Simulation summary

Ge6SeTe5 in Cm
functional: GW (G0W0@PBE)
calculated direct band gap: 0.845 eV

CaLuNH2 in P-6m2, #187
functional: PBE0
remark: doubtful: the step to a band edge, which was taken from another method's bands, may not hold here
calculated direct band gap: 1.615 eV

Ga2AsCl in Pmn2_1, #31
functional: HSE06@PBE
calculated direct band gap: 1.663 eV

InSb3SeTe5 in Cm, #8, on the lattice of BiSb3SeTe5
functional: PBE+D3(BJ)
remark: doubtful: the gap is so narrow that the bands may be crossed or inverted
calculated direct band gap: 0.268 eV

CdZn2Te3 in P3m1
functional: AM05+U
calculated direct band gap: 1.058 eV

GaAlNP in Pmm2, #25, +0.75% uniaxial strain along [100]
functional: LAK
calculated direct band gap: 0.419 eV

orthorhombic BaTiO3, -3% biaxial strain in the (001) plane
functional: GW (G0W0@PBE)
calculated direct band gap: 4.294 eV
measured: unstrained BaTiO3 (tetragonal, P4mm): smallest direct gap = 3.13 eV (single crystal, 298 K, from k^2 extrapolation, optical absorption edge)

orthorhombic SiS2 in Ibam
functional: HSE06@PBE
calculated direct band gap: 4.125 eV

ordered Ga0.5Al0.5As in Pmc2_1, #26
functional: DFT-PBE
calculated direct band gap: 1.092 eV

ordered LiCl0.5Br0.5 in P3m1, #156, +2% biaxial strain in the (0001) plane, other dimensions held
functional: revPBE+D3(BJ)
calculated direct band gap: 5.510 eV

Cs4LiAgV2O8 in Cm, #8
functional: DFT-PBEsol
calculated direct band gap: 3.120 eV

BaPbZr2O6 in P4/mmm, #123, at 9 GPa
functional: HSE06@PBE
calculated direct band gap: 4.967 eV

Cd5Se3Te2 in Imm2, +3.38% shear strain between [100] and [001]
functional: DFT-PBE
calculated direct band gap: 0.251 eV
measured: CdSe0.6Te0.4 (hexagonal, P63mc): band gap = 1.55 eV (film, optical absorption)

Zn2SnGeO6 in R3, +2.25% biaxial strain in the (0001) plane
functional: DFT-r2SCAN
calculated direct band gap: 2.345 eV

ZnO in P6_3/mmc, #194
functional: PBEsol+U
calculated direct band gap: 0.974 eV
measured: ZnO (wurtzite, P63mc): band gap = 3.2 eV

InGa5As6 in P3m1, #156, -1% uniaxial strain along [0001]
functional: PBEsol0
calculated direct band gap: 1.573 eV

ZnSiO3 in Imm2, #44, started as Cm
functional: RPBE
calculated direct band gap: 2.620 eV

Pb4Zr2Sb2O13 in Imm2, at 3 GPa
functional: HSE06@PBE
calculated direct band gap: 3.443 eV

ordered Hf0.5Zr0.25Ti0.25O2 in P-4m2, #115
functional: DFT-PBE
calculated direct band gap: 2.294 eV

AlB3N4 in Pmm2, at 3 GPa
functional: rev-vdW-DF2
calculated direct band gap: 2.780 eV

tetragonal CaTiO3, +0.75% uniaxial strain along [100]
functional: PBE+U
calculated direct band gap: 2.844 eV
measured: unstrained CaTiO3 (orthorhombic perovskite, Pnma): smallest direct gap = 3.5 eV (Gamma-Gamma, approximate)

Pb2HfTiO6 in P4mm
functional: GW (G0W0@PBEsol)
calculated direct band gap: 3.330 eV

CrSi2 in P6422, +2.4% uniaxial strain along [0001]
functional: GW (G0W0@PBE)
calculated direct band gap: 0.793 eV
measured: unstrained CrSi2 (P6222): smallest direct gap = 0.67 eV (optical absorption)

tetragonal perovskite PbTiO3, -0.8% uniaxial strain along [001]
functional: DFT-HSE06
calculated direct band gap: 3.923 eV

RbAgO in I4/mmm, on the lattice of KAgO
functional: vdW-DF-cx
calculated direct band gap: 1.458 eV

ordered Mg0.2Hg0.8Se in I-4m2, #119
functional: PBE0
calculated direct band gap: 0.847 eV

SnPtS2Se2, free-standing 2D crystal, +2% uniaxial strain in its plane, at right angles to a shortest lattice vector
functional: rev-vdW-DF2
calculated direct band gap: 1.324 eV

In2PBr in P-6m2, on the lattice of In2PCl
functional: DFT-HSE06
calculated direct band gap: 0.965 eV

NaBiOTe in P4/nmm, #129
functional: PBE+D4
remark: doubtful: the gap is so narrow that the bands may be crossed or inverted
calculated direct band gap: 0.520 eV

AgAsS2 in R-3
functional: HSE06@PBE
calculated direct band gap: 2.265 eV
measured: AgAsS2 (phase not stated): smallest direct gap = 2.14 eV (293 K, photoconductivity spectral maximum)

LiNaClBr in R3m, +3% biaxial strain in the (0001) plane
functional: PBE0@PBE
calculated direct band gap: 6.387 eV

Al4N3P in Pm, +1% biaxial strain in the (001) plane
functional: HSE06@PBE
calculated direct band gap: 1.414 eV